Computed values

| Formula | Symmetry | System | Method | Remark | Result | experimental value |
|---|---|---|---|---|---|---|
| WTiSi2 | Pm | +0.8% uniaxial strain along [100] | DFT-PBEsol | - | atomic volume 14.3 Å³/atom | - |
| Ba2CuTe3 | P-6 | - | SevenNet-0 (machine-learned potential) | without LO-TO splitting | highest Γ-point phonon frequency 214 cm⁻¹ | - |
| rock salt NbC | - | - | DFT-PBE | - | atomic volume 11.3 Å³/atom | volume 11.16 Å³/atom (diffraction) |
| ordered Cd0.5Zn0.5S0.25Te0.75 | Cm | - | PBE+D3 | - | electron effective mass 0.07 m_0 | - |
| ordered Sc0.5Al0.5N | R-3m | - | DFT-r2SCAN | - | formation energy from the elements -1.76 eV atom⁻¹ | - |
| CuAuAg6In4 | Cm | - | PET-OMat-S (machine-learned potential) | - | atomic volume 19.0 Å³/atom | - |
| CoPt | Pm-3m | - | DFT-PBEsol | doubtful: the cell is unstable against strain in DFT | elastic constant C11 124.6 GPa; elastic constant C12 300.8 GPa; elastic constant C44 144.1 GPa | - |
| HfMn3Fe3SiGe5 | P2 | +1.6% biaxial strain in the (100) plane | DFT-PBEsol | - | distance from germanium to the furthest atom in its first coordination sphere 3.172 angstrom; perpendicular strain ε_⊥ along the (100) normal -0.853 % | - |
| HfNi2Si2 | I4/mmm | - | PET-OMAD-S (machine-learned potential) | - | atomic volume 13.3 Å³/atom | - |
| cubic PbZrO3 | - | - | DFT-PBE | without LO-TO splitting | highest Γ-point phonon frequency 520 cm⁻¹ | - |
| In7P6As | R3m | - | PET-OMat-S (machine-learned potential) | - | B_0 57 GPa | - |
| SnGe | F-43m | at 2 GPa | DFT (LDA) | without LO-TO splitting | highest Γ-point phonon frequency 249 cm⁻¹ | - |
| YScN2 | C2/m | - | PET-OMat-S (machine-learned potential) | without LO-TO splitting | highest Γ-point phonon frequency 594 cm⁻¹ | - |
| Pb3Zr2O7 | I4/mmm | - | r2SCAN+rVV10 | - | electron effective mass 0.42 m_0 | - |
| Hf2CN | P4/mmm | - | DFT-PBE | - | atomic volume 12.2 Å³/atom | - |
| ordered Si2.5Ge0.5C2 | I-4 | +1% biaxial strain in the (001) plane | rev-vdW-DF2 | - | atomic volume 12.4 Å³/atom | - |
| ordered Ga0.5Al0.5Bi | P-4m2 | - | DFT-PBEsol | doubtful | elastic constant C44 24.36 GPa; Poisson's ratio (Voigt–Reuss–Hill average) 0.305; isotropic aggregate V_P 3.194 km/s; shear sound speed (polycrystalline) 1.692 km/s; elastic-constant Debye temperature T_D 177.6 K | - |
| PbSrZr2O6 | P4/mmm | on the lattice of BaSrZr2O6 | HSE06@PBE | - | calculated direct gap E_g,dir 4.451 eV | - |
| ordered MgSn0.5Si0.5O3 | R3 | - | RPBE | doubtful: it includes the strain energy of another functional's geometry | formation energy from the elements -2.14 eV atom⁻¹ | - |
| Cd3F2Br4 | I4/mmm | +2.4% biaxial strain in the (001) plane | DFT-PBEsol | - | calculated direct gap E_g,dir 1.605 eV | - |
| NiCl2 | Fm-3m | at 3 GPa | DFT (LDA) | - | atomic volume 16.5 Å³/atom | NiCl2 (R-3m) at ambient pressure: volume 20.31 Å³/atom (diffraction) |
| Cs4TiGeCl12 | R-3m | at 2 GPa | DFT-PBE | - | calculated direct gap E_g,dir 2.214 eV | - |
| V2O5 | Cmmm | on the lattice of Ta2O5 | LAK | - | calculated E_gap 0.00 eV | unstrained V2O5 (Pmmn): band gap 2.1 eV |
| Al5InTe3Se3 | - | sheet, +4% biaxial strain in its plane | DFT-r2SCAN | doubtful | electron affinity (EA) 3.90 eV | - |
| SnWO5 | Pm | +2.4% uniaxial strain along [001] | DFT-r2SCAN | doubtful | electron effective mass 0.43 m_0 | - |
| C15 ScAl2 | - | +4.5% biaxial strain in the (001) plane, other dimensions held | PET-OMat-S (machine-learned potential) | without LO-TO splitting | highest Γ-point phonon frequency 400 cm⁻¹ | - |
| rock-salt InP | Fm-3m | - | DFT (LDA) | - | average DOS within approximately ±0.2 eV of the Fermi level 0.517 states/eV per atom; ⟨v_F⟩ 7.740 10⁵ m/s; G_H 43.94 GPa; aggregate Young's modulus Y (VRH) 113.3 GPa; elastic constant C11 184.0 GPa; elastic constant C12 42.12 GPa | InP (F-43m): shear modulus 34.3 GPa (isotropic average of measured elastic constants); InP (zincblende, F-43m): Young's modulus 93.8 GPa (isotropic polycrystal average) |
| Al3B3N5Sb | Amm2 | - | LAK | doubtful: it includes the strain energy of another functional's geometry | formation energy from the elements -0.36 eV atom⁻¹ | - |
| wurtzite ZnS | - | started as wurtzite | DFT-PBEsol | - | calculated direct gap E_g,dir 2.164 eV | band gap 3.87 eV |
| VS2 | - | sheet, +1.5% uniaxial strain in its plane, at right angles to a shortest lattice vector | DFT-PBEsol | without LO-TO splitting | highest Γ-point phonon frequency 448 cm⁻¹ | - |
| Sn3PtS8 | R-3m | - | PET-OMAD-S (machine-learned potential) | - | lowest Γ-point phonon frequency excluding acoustic modes (imaginary reported as negative) 53.99 cm⁻¹ | - |
| ZnAl | R-3m | +1% biaxial strain in the (0001) plane | DFT-PBE | - | perpendicular strain ε_⊥ along the (0001) normal -1.209 % | - |